Calculated properties

Ba2LuTaO6 (Fm-3m)
functional: hybrid DFT (HSE06)
volume: 14.7 Å³/atom

MgAl2ZrO6 (P-3m1)
functional: DFT (r2SCAN)
volume: 10.6 Å³/atom

Y2CN2O2 (P-3m1)
functional: DFT-PBEsol
volume: 13.7 Å³/atom

TeAsCl (P63mc), -2.4% uniaxial deformation along [1-100]
functional: PET-MAD-S 1.6+D3(BJ) (machine-learned potential)
volume: 26.5 Å³/atom

CsCl-type RuAl, -1.5% uniaxial deformation along [111]
functional: DFT (r2SCAN)
volume: 13.2 Å³/atom
expt.: unstrained RuAl (Pm-3m): volume = 13.39 Å³/atom (diffraction)

In2Ga2PAs3 (P3m1), at 2 GPa
functional: DFT-PBEsol
volume: 24.0 Å³/atom

HfTi4S10 (C2/m), -0.8% biaxial strain parallel to (001)
functional: rVV10
volume: 20.1 Å³/atom

RuPt2 (P-3m1)
functional: DFT (r2SCAN)
volume: 14.7 Å³/atom

LaIr3B2 (P6/mmm)
functional: PET-OMat-S (machine-learned potential)
volume: 14.1 Å³/atom
expt.: volume = 13.82 Å³/atom (diffraction)

Zr4C2SbS (P-6m2)
functional: r2SCAN-L
volume: 16.8 Å³/atom

hexagonal Mg3BN3, -0.75% biaxial strain parallel to (0001)
functional: r2SCANh
volume: 12.2 Å³/atom
expt.: unstrained Mg3BN3 (P63/mmc): volume = 12.46 Å³/atom (diffraction)

WSSe (P-3m1), -0.8% biaxial strain parallel to (0001)
functional: r2SCAN+D3(BJ)
volume: 19.0 Å³/atom

AlP (P42/mnm)
functional: DFT-PBEsol
volume: 21.4 Å³/atom

InAl2PSb2 (P3m1)
functional: PET-MAD-S 1.6 (machine-learned potential)
volume: 28.0 Å³/atom

Ca3GeO5 (P-43m)
functional: MS1
volume: 14.7 Å³/atom

MgLu2CoO6 (R-3)
functional: DFT (r2SCAN)
volume: 10.5 Å³/atom

HfTiLi (P4/nmm)
functional: optB88-vdW
volume: 19.1 Å³/atom

Sc3NiZn2 (P4/mmm)
functional: optB88-vdW
volume: 17.5 Å³/atom

Pb3MgSnTe5 (R3m)
functional: SG4
volume: 31.1 Å³/atom

Zr2VN3 (Amm2)
functional: hybrid DFT (HSE06)
volume: 10.9 Å³/atom

Hf3PbC (Cmcm)
functional: MACE-MPA-0 (machine-learned potential)
volume: 18.6 Å³/atom

Cd3HgTe4 (R3m)
functional: hybrid DFT (HSE06)
volume: 35.3 Å³/atom

Sc2OS (R-3m)
functional: DFT (r2SCAN)
volume: 14.2 Å³/atom

Mg3V2O8 (Cmce), -0.5% biaxial strain parallel to (001)
functional: DFT-PBEsol
volume: 11.0 Å³/atom

Si2Te (Cmcm), at a pressure of 4 GPa
functional: SCAN+rVV10
volume: 23.7 Å³/atom

Cs2Al2P2S (C2/m)
functional: DFT (r2SCAN)
volume: 28.0 Å³/atom

Fe3CoSn8 (P422)
functional: DFT (r2SCAN)
remark: not the ground state
volume: 19.2 Å³/atom

K2AuCuS2 (C2/m)
functional: PET-OMat-S+D3(BJ) (machine-learned potential)
volume: 27.6 Å³/atom

rhombohedral As, -3% uniaxial deformation along [11-20]
functional: DFT (LDA)
volume: 20.2 Å³/atom
expt.: unstrained As (R-3m): volume = 21.30 Å³/atom (4 K, diffraction)

Pb6ZnTe7 (I4/mmm)
functional: DFT-PBEsol
volume: 32.1 Å³/atom

SrNbO3 (I4/mcm)
functional: DFT (r2SCAN)
volume: 13.1 Å³/atom
expt.: SrNbO3 (Pnma): volume = 13.07 Å³/atom (diffraction)

SiO2 (C2), -0.75% uniaxial deformation along [100]
functional: DFT (r2SCAN)
volume: 17.0 Å³/atom
expt.: unstrained SiO2 (P3221): volume = 12.56 Å³/atom (diffraction)